First-principles data

Compound, Space group, System, Theory, Remark, Result, lab value
GdSiCl, "P-3m1, No. 164", -, r2SCAN+rVV10, -, "barrier to sliding 1.65 meV/Å²; barrier to sliding, at the harder gap if there are two 1.65 meV/Å²", -
(010) Hg2BeTe3 surface, "Cmc21, No. 36", -, r2SCAN+rVV10, -, surface energy 0.30 J/m², -
(10-10) 2H-CuScO2 surface, "P63/mmc, No. 194", -, r2SCAN, -, surface energy 0.91 J/m², -
(0001) VSe2 surface, "P63/mmc, No. 194", -, r2SCAN+rVV10, -, surface energy 0.19 J/m², -
LiPdZn4, Cmcm, -, r2SCAN+rVV10, -, calculated band gap 0.00 eV, -
TiAsTe, Immm, -, r2SCAN+rVV10, -, density 6.91 g/cm³; energy above competing phases -11 meV/atom; cohesive energy 4.27 eV/atom; states at Fermi level 0.11 per eV per atom, -
Ba2Ti3Nb4O18, "P21/c, No. 14", -, r2SCAN, -, bulk modulus 108 GPa, -
Na3La9O3(BO3)8, "P-62m, No. 189", -, r2SCAN, -, volume 12.7 Å³ per atom, volume 12.73 Å³/atom (diffraction)
Pb7CdAl16Te32, "I422, No. 97", -, HSEsol, -, density 5.85 g/cm³; energy above competing phases 29 meV/atom, -
Ca2Fe2Ge2N, "C2/m, No. 12", -, r2SCAN, -, shear modulus 50 GPa; Young's modulus 125 GPa, -
Sc2RuRh, "Fm-3m, No. 225", -, r2SCAN+rVV10, -, net magnetic moment 0.00 μB per atom, -
TiTa2Mo, "F-43m, No. 216", -, r2SCAN, -, formation energy 0.01 eV per atom, -
BaMg2(PO4)2, P-3, -, r2SCAN, -, formation energy -2.94 eV per atom, -
KCdAs, "P4/nmm, No. 129", -, r2SCAN+rVV10, -, bulk modulus 33 GPa, -
(10-1) Mn3Cu surface, "C2/m, No. 12", -, r2SCAN, -, surface energy 1.69 J/m², -
Er3InN, "Pm-3m, No. 221", -, r2SCAN, 4f moments left out, net magnetic moment 0.00 μB per atom, -
(041) Zr3ZnGa3 surface, "Cmcm, No. 63", -, r2SCAN, -, surface energy 1.74 J/m², -
Hf3AuN, "Cmcm, No. 63", elements: metals, r2SCAN, -, energy of the cheapest swap of two unlike atoms 4.18 eV, -
(10-14) PbSn(BO3)2 surface, "R-3, No. 148", -, r2SCAN, -, surface energy 0.72 J/m², -
Zn2SeS, P-4m2, -, "the study of doping limits (r2SCAN, against HSE06's band edges)", -, n-type doping limit below the conduction-band bottom -0.06 eV; p-type doping limit above the valence-band top -0.43 eV; lower doping limit -0.43 eV, -
LuTaRu2, "Fm-3m, No. 225", -, r2SCAN, -, shear modulus 93 GPa; Young's modulus 243 GPa, -
kusachiite (Bi2CuO4), -, -, r2SCAN, -, bulk modulus 61 GPa, -
CaBi3O6, "R-3, No. 148", -, r2SCAN+rVV10, -, net magnetic moment 0.00 μB per atom, -
(100) AlSiP3 surface, "Pnma, No. 62", -, r2SCAN, -, surface energy 0.92 J/m², -
Mg2CdSe3, "I-4m2, No. 119", -, "r2SCAN+U, scaled to measurement", -, energy of Mn²⁺'s emission from r2SCAN+U 2.29 eV, -
(221) NbSi15B8P8 surface, "C2, No. 5", -, r2SCAN, may be polar, surface energy 1.56 J/m², -
(101) Ta5GaSn2 surface, "I4/mcm, No. 140", -, r2SCAN, -, surface energy 1.83 J/m², -
(001) Mo2CuP surface, "C2/m, No. 12", slab: large, "learned potential, on a structure that it relaxed and DFT didn't", -, "adsorption energy of N by a learned potential, on a structure that it relaxed and DFT didn't -1.67 eV; adsorption energy of O by a learned potential, on a structure that it relaxed and DFT didn't -1.22 eV; adsorption energy of N less that of O by a learned potential, on a structure that it relaxed and DFT didn't -0.447 eV", -
BaAl2Ti2O8, "P-3, No. 147", -, r2SCAN, -, shear modulus 29 GPa; Young's modulus 77 GPa, -
BaZn2O3, "Immm, No. 71", -, an optimally tuned hybrid with spin-orbit coupling, -, calculated band gap 3.76 eV, -
KMgAs, "P4/nmm, No. 129", -, G0W0 from r2SCAN, -, calculated band gap by G0W0 2.53 eV, -
Y3IrO6, "R-3, No. 148", -, r2SCAN, -, electronic permittivity by r2SCAN 4.55, -